DFT results

Crystal  Space group  Case  Method  Remark  Average volume per atom [Å3/atom]  experiment
kesterite Cu2ZnSnSe4  I-4  -  GGA-PBEsol  -  22.7  Cu2ZnSnSe4 (I-42m): volume 22.93 Å³/atom (diffraction)
Ge1 Na6 Te1  No. 47  -  GGA-PBEsol  -  37.4  -
manganese telluride  No. 194  -  SevenNet-0 (machine-learned potential)  doubtful: it relaxed to a cell whose proportions differ from the given one's by over 8%  22.9  volume 25.25 Å³/atom (diffraction)
ordered In<sub>0.75</sub>Ga<sub>0.25</sub>P<sub>0.5</sub>As<sub>0.5</sub>  No. 8  -2% (001) biaxial strain  GGA-PBE  -  25.9  -
F1 H2 In1  No. 123  -1.5% [001] uniaxial strain  r²SCAN  -  14.9  -
HfTiO4  Pc  +3.6% uniaxial strain along [010]  MACE-MPA-0 (machine-learned potential)  -  11.2  -
AgGaSSe  P1  P1 order with 67% unlike pairs  GGA-PBE  -  24.0  -
C1 Si3  No. 156  +1.2% (0001) biaxial strain  Tersoff (force field)  -  14.9  -
Cu3Au-type Ni<sub>3</sub>Pt  -  -  MACE-MPA-0 (machine-learned potential)  -  12.2  -
cesium dihydrogen arsenate  No. 11  +0.5% [100] uniaxial strain  GGA-PBE  -  16.9  unstrained CsH2AsO4 (Fdd2): volume 15.72 Å³/atom (diffraction)
Co1 Ru2 Sn1  No. 225  -  rev-vdW-DF2  -  14.5  -
TaCuAl  Amm2  -  GGA-PBEsol  -  14.2  -
AuAgIn3  C2  -  MACE-MPA-0 (machine-learned potential)  -  24.2  -
C2 Ge1 Mo1  No. 156  +1.5% [0001] uniaxial strain  PET-MAD-S 1.6 (machine-learned potential)  -  12.5  -
C14 SrMg<sub>2</sub>  -  -  PET-OMAD-S (machine-learned potential)  -  30.4  volume 31.40 Å³/atom (diffraction)
Si4 Ta1 Ti3  No. 47  -1% [001] uniaxial strain  PET-MAD-S 1.6 (machine-learned potential)  -  14.7  -
GaAlNP  R3m  at 2.5 GPa  GGA-PBEsol  -  14.8  -
ordered Hf<sub>0.5</sub>Zr<sub>0.5</sub>N  No. 123  +2% [100] uniaxial strain  rev-vdW-DF2  -  11.9  -
rock-salt zirconium carbide  No. 225  -  r²SCAN  -  13.1  volume 12.98 Å³/atom (298 K, diffraction)
WS2  P63/mmc  +1.2% biaxial strain in the (0001) plane  GFN1-xTB (tight binding)  -  17.4  unstrained WS2 (P63/mmc): volume 17.68 Å³/atom (diffraction)
ordered Cd<sub>0.75</sub>Hg<sub>0.25</sub>S  No. 156  -  GGA-PBEsol  -  25.0  -
B5 Ga1 N3 P3  No. 38  -  PBE+D3(BJ)  -  12.8  -
In6Se  R-3m  -  MACE-MPA-0 (machine-learned potential)  -  36.4  -
HfZrC2  P4/mmm  +1% uniaxial strain along [001]  SevenNet-0 (machine-learned potential)  -  13.0  -
Ni1 O6 Si2 Zn1  No. 15  -  PET-OMat-S (machine-learned potential)  -  11.3  -
rock-salt SnSb  Fm-3m  -  GGA-PBE  -  29.5  volume 28.79 Å³/atom (diffraction)
Cu3 Ni3 Sn2  No. 25  -0.5% (001) biaxial strain  GGA-PBE  -  13.6  -
layered hexagonal aluminum nitride  No. 194  -  GGA-PBE  -  9.9  AlN (P63mc): volume 10.43 Å³/atom (diffraction)
O9 Pb3 Ti2 Zr1  No. 25  +1% (010) biaxial strain  PET-OMat-S (machine-learned potential)  -  14.5  -
Zn4SnSiO8  C2/m  -  SevenNet-0 (machine-learned potential)  -  11.2  -
Cd1 Hg1 Te3 Zn1  No. 156  -  PET-OMAD-S (machine-learned potential)  -  32.2  -
I1 Mg1 S2 Sc1  No. 119  -  LAK  -  27.4  -